With DFT (r2SCAN), we obtain for ordered GaTe0.25Se0.25S0.5 (Ama2, orthorhombic) an electron effective mass of 0.46 m_e. With DFT (PBEsol), we obtain for orthorhombic Rh-Cu-Al compound RhCuAl (Pmmm) (at the lattice parameters of CoCuAl) a density of states within about 0.2 eV of the Fermi level of 0.769 states/eV per atom. With HSE06@PBE, we obtain for rock-salt BaSe (Fm-3m) a calculated band gap of 2.81 eV. In the lab, BaSe (Fm-3m) shows a band gap of 3.6 eV. With PET-OMat-S (machine-learned potential), we obtain for trigonal BAlAsN (P3m1) a formation energy of -0.56 eV/atom.